Calculated properties

Within a learned potential, on a structure that the potential relaxed and DFT didn't, Ca$_{3}$In$_{2}$O$_{6}$ [C2/m] is found to have an equilibrium volume V$_{0}$ from ML force field relaxation only (no DFT relaxation) of 13.63 Å³ per atom, an energy of formation ΔE$_{f}$ from a machine-learned interatomic potential at the geometry optimized with that potential rather than DFT of -2.581 eV per atom and a ML-potential decomposition energy (negative if stable, structure relaxed by the potential and not by DFT) of 107 meV per atom.
The (10-12) surface of TmHfN2 [P63/mmc] was studied in r2SCAN, where its specific surface energy equals 1.95 J/m2.
SrLu2O4 [Pnma] was studied in an estimate of Ce³⁺'s light (PBEsol ΔSCF and a learned potential's force constants, scaled to measurement), where its estimated E$_{em}$ (Ce³⁺, 5d→4f) equals 2.40 eV.
Mo3RbO6 [P21/m] was studied in r2SCAN, where its G-modulus equals 41 GPa and its elastic modulus (E) equals 104 GPa.
Within r2SCAN, hexagonal Laves phase Mn$_{2}$Co$_{3}$Ge [P6$_{3}$/mmc] is found to have an E$_{form}$ of -0.17 eV per atom.
Within rev-vdW-DF2, BiSb2I9Br6Cl18 [P-1] is found to have a ρ$_{calc}$ of 3.85 g/cc and an energy relative to the most stable decomposition products of 52 meV per atom.
Within r2SCAN, Zr$_{3}$Hg$_{2}$C$_{2}$ [R$\bar{3}$m] is found to have an E$_{form}$ of -0.74 eV per atom.
A (0 2 1) slab of KCuTeO$_{5}$ [P2$_{1}$/m] was studied in r²SCAN+rVV10, where its specific surface energy equals 0.66 J/m2.